Computed values

compound; symmetry; case; functional; remark; volume [Å³ per atom]; measured
CS14; R-3m; at 4.5 GPa; PBEsol+D3(BJ); -; 19.0; CS14 (R-3m) at ambient pressure: volume = 25.30 Å³/atom (diffraction)
GaInPSb; P222₁, orthorhombic; biaxially strained by +1% in the (001) plane; DFT (r2SCAN); -; 27.4; -
VNi5; Cmmm; -; MEAM (force field); doubtful: it relaxed to a cell whose proportions differ from the given one's by over 8%; 11.6; -
Ag₃Ni₅; Cmmm, orthorhombic; -; hybrid DFT (HSE06); doubtful; 14.3; -
Sn₃Ru₂La₉; P-3m1, trigonal; -; DFT (PBEsol); -; 30.6; -
C₉Fe₃O₉Te₂; P-1, triclinic; -; rVV10; -; 16.6; volume = 17.23 Å³/atom (diffraction)
Nb2PtPd3; Pmm2; -; DFT (PBEsol); -; 15.3; -
Hf₂CN; C2/m, monoclinic; under 4.5 GPa; DFT (PBEsol); -; 11.6; -
Mg₅PbSe₄Te₂; P3m1, trigonal; -; DFT (r2SCAN); -; 30.6; -
Ruddlesden-Popper Ti₂Ca₃O₇; -; under 20 GPa; rigid-ion Morse (force field); -; 10.9; -
Ni6In; R-3; -; DFT (PBEsol); -; 11.8; -
Ga₃Ag₇; C2/m, monoclinic; -; DFT (r2SCAN); -; 16.9; -
Sr2HFBr2; P-4m2; -; DFT (PBEsol); -; 21.0; -
SnScBa₂O₆; P4/mmm, tetragonal; P4/mmm chemical order, 33% hetero-pairs; DFT (r2SCAN); -; 14.4; -
CrCsO₂; Fd-3m, cubic; -; DFT (r2SCAN); doubtful; 19.4; -
Mg₂Ge₅ZnO₈; P4mm, tetragonal; under 2 GPa; DFT-LDA; -; 12.5; -
SnAu₂Ni₅; I4/mmm, tetragonal; -; SevenNet-0 (machine-learned potential); -; 13.8; -
GaInSTe; Ima2, orthorhombic; under 3 GPa; PET-OMat-S (machine-learned potential); -; 25.3; -
ZnCo₂RhSc₄; R-3m, rhombohedral; -; hybrid DFT (HSE06); doubtful: a missing or small moment may come from starting with too little spin, or none; 16.2; -
Ni₈AuPtV₂; P-4m2, tetragonal; -; MACE-MPA-0 (machine-learned potential); -; 12.3; -
C22F14; C2/m; -; r2SCAN+rVV10; -; 11.8; volume = 12.50 Å³/atom (diffraction)
La₂MgSiS₆; R-3, rhombohedral; -; hybrid DFT (HSE06); -; 20.6; -
Zn₄Pt₅Co; P4/mmm, tetragonal; biaxially strained by +1% in the (001) plane; SevenNet-0 (machine-learned potential); -; 14.6; -
Bi₂HgSn₂; I4/mmm, tetragonal; -; hybrid DFT (HSE06); -; 36.1; -